Calculated properties

Compound & Symmetry & Case & Functional & Remark & Result & experiment \\
\hline
A15 Cr₃Ru & - & - & PBEsol & - & cell volume per atom 11.9 Å^3/atom & - \\
L10 MnIr & - & - & r2SCAN & - & shear modulus G 151 GPa; elastic modulus 370 GPa & - \\
hexagonal RbMgF₃ & - & - & a hybrid's calculation of manganese's light (HSE06 ΔSCF on r2SCAN+U's structure, scaled to measurement) & - & Mn²⁺ emission energy 2.198 eV & - \\
bytízite (Cu₃SbSe₃) & - & - & r2SCAN & - & crystallographic density Dx 6.28 g/cm³; energy above the convex hull of competing phases 31 meV per atom; cohesive energy 3.30 eV per atom & - \\
BaPbO₂ & C2/c & - & r2SCAN, with faces that a learned potential relaxed and DFT didn't & - & E_f (5 nm NP, from slabs relaxed by MLIP, not DFT) -1.961 eV per atom & - \\
Ag₂NiF₄ & P2₁/c & - & r2SCAN & - & cell volume per atom 12.9 Å^3/atom & - \\
farringtonite (Mg₃(PO₄)₂) & - & - & r2SCAN+rVV10 & - & crystallographic density Dx 2.79 g/cm³; energy above the convex hull of competing phases 9 meV per atom; cohesive energy 5.61 eV per atom & density 2.76 g/cm³ (farringtonite, calculated X-ray density) \\
NaPH₂(110) surface & C2/c & - & r2SCAN+rVV10 & - & surface energy γ 0.22 J/m2 & - \\
Ta₃AsTe₃(11-20) surface & P6₃/m & - & PBEsol & - & work function Φ 4.61 eV & - \\
ordered Hf₀.₅Zr₀.₅AuGa(11-20) surface & P-6m2 & - & r2SCAN & on (11−20), N next to Zr, H to Hf and Zr & r2SCAN energy of NH₃ fragments coadsorbed on neighboring sites -1.76 eV & - \\
SrZn₁₅Si₈O₃₂(121) surface & P1 & - & r2SCAN & - & surface energy γ 0.74 J/m2 & - \\
Cu₂MgSiSe₄ & I-4 & - & r2SCAN+rVV10 & - & hydrogenic donor binding energy 27.7 meV; effective Bohr radius of a hydrogenic donor 28.3 Å; total (electronic + ionic) dielectric constant ε0 for screening of a point charge 9.2 & - \\
Zr₁₃Zn₂(023) surface & P-1 & - & r2SCAN & - & work function Φ 3.74 eV & - \\
CaNbB4 & P6/mmm & (0001) surface & PBEsol & - & surface energy γ 1.75 J/m2 & - \\
Cu2VO3(AsO4) & Cm & (110) surface & r2SCAN+U & perhaps lowered by a distortion & surface energy γ 0.55 J/m2 & - \\
wurtzite MnO & P6₃mc & - & r2SCAN+U & - & cell volume per atom 13.3 Å^3/atom & volume 13.26 Å³/atom (diffraction) \\
Mn₅Co₆Si(100) surface & Immm & - & r2SCAN & - & surface energy γ 2.44 J/m2 & - \\
AuCu3-type ScGa₃ & - & point defect Heᵢ & r2SCAN & in a cell of 16 atoms, sensitive to the k-mesh & Eb of one added He atom -2.45 eV & - \\
ordered Hg₀.₅Cd₁.₅AsBr & Pmma & point defect Va_Br⁰, Br-rich & r2SCAN & - & defect formation energy 2.44 eV & - \\
Ba2Cd3Bi4 & Cmce & - & r2SCAN & - & magnetic moment 0.00 μB per atom & - \\
Y2Fe3Al & R-3m & (11-23) surface, slab: large & r2SCAN & - & r²SCAN ΔE_ads(F) -2.908 eV & - \\
Ca₂BiF₂(103) surface & I4/mmm & - & r2SCAN & on (103), next to Bi and Ca & r²SCAN barrier height Eb for dissociative chemisorption of gaseous H₂ 0.788 eV; r2SCAN H₂* dissociation barrier 0.87 eV; r2SCAN transition-state energy for H₂ dissociation 0.79 eV & - \\
LiInSi₂O₆ & C2/c & - & HSE06 & - & computed direct band gap 5.82 eV; computed SOC-corrected band gap 5.68 eV; crystallographic density Dx 4.02 g/cm³; energy above the convex hull of competing phases 5 meV per atom & - \\
Ag₂(NO₃)Br & Pnma & - & HSE06 & - & computed band gap 3.12 eV & - \\
K₂PtSe₂ & Immm & point defect As_Se & the study of a defect (r2SCAN+rVV10, against HSE06's band edges) & - & defect formation enthalpy at mid-gap EF under the growth conditions most favourable to the defect 0.84 eV & - \\
Lu3Pt4 & R-3 & - & r2SCAN & - & cell volume per atom 19.3 Å^3/atom & - \\
YCu₆In₆ & Immm & - & RPBE & −1.19 eV on another face & RPBE-calculated adsorption energy E_ads for COOH -0.51 eV & - \\
BaZnInPb₂ & I4mm & - & r2SCAN & - & computed band gap 0.00 eV & - \\
Er₄C₂O(0001) surface & R-3m & - & r2SCAN+D4 & - & surface energy γ 0.94 J/m2 & - \\
YHf3N4 & P63/mmc & - & r2SCAN & - & crystallographic density Dx 11.57 g/cm³; energy above the convex hull of competing phases 39 meV per atom; cohesive energy 7.25 eV per atom; density of states at the Fermi level 0.28 per eV per atom & - \\
ZrNbN₂(10-14) surface & R-3m & - & r2SCAN & - & r²SCAN ΔE_ads(H) -0.30 eV; r²SCAN adsorption energy of OH -1.678 eV; atomic hydrogen adsorption energy minus OH adsorption energy from the r²SCAN meta-GGA 1.38 eV & - \\
AgBiPtS₂(010) surface & Cmc2₁ & - & r2SCAN & - & surface energy γ 0.41 J/m2 & - \\